Calculated properties

[hybrid DFT (HSE06)] B3C2N3 (Cm), no spin: theoretical band gap = 2.7 eV
[hybrid DFT (HSE06)] Hg5Cd5Te2S8 (Pmc21): theoretical band gap = 0.8 eV
[r²SCANh] In15GeIrSi7O40 (P1): theoretical band gap = 1.9 eV
[hybrid DFT (HSE06)] cubic Sn2K2O3: theoretical least direct gap = 1.95 eV, theoretical band gap with spin-orbit coupling = 1.82 eV, density = 4.05 g/cm³, energy above competing phases = -49 meV/atom; vs measured: Sn2K2O3 (rhombohedral, R-3m): density 3.98 g/cm³
[DFT (r2SCAN)] SrPoO3 (R-3), (0001) surface: surface energy = 0.4 J/m²
[HSEsol] LaTaO4 (Pna21): volume = 13 Å³ per atom; vs measured: LaTaO4 (Cmc21): volume 13.63 Å³/atom (diffraction)
[DFT (r2SCAN)] tausonite (STO): bulk modulus = 189 GPa; vs measured: bulk modulus 174.1 GPa (adiabatic)
[r²SCAN with the RPA's correction] RhPt intermetallic (R-3m), neutral V_{Pt}: energy of a vacancy of Pt with the RPA's correction = 1.34 eV
[DFT (PBEsol)] antiperovskite InLa3N (Pm-3m), (211) surface: surface energy = 1.1 J/m²
[DFT (r2SCAN)] Gd4PdGa12 intermetallic (Im-3m): magnetic moment = 0.0 μB per atom
[DFT (r2SCAN)] GaCo3Ta3SiAs (P2_12_12_1), (110) surface, no spin: work function = 4.5 eV
[DFT (r2SCAN)] CaSiF6 (calcium fluorosilicate) (P4/nmm): theoretical least direct gap = 8.43 eV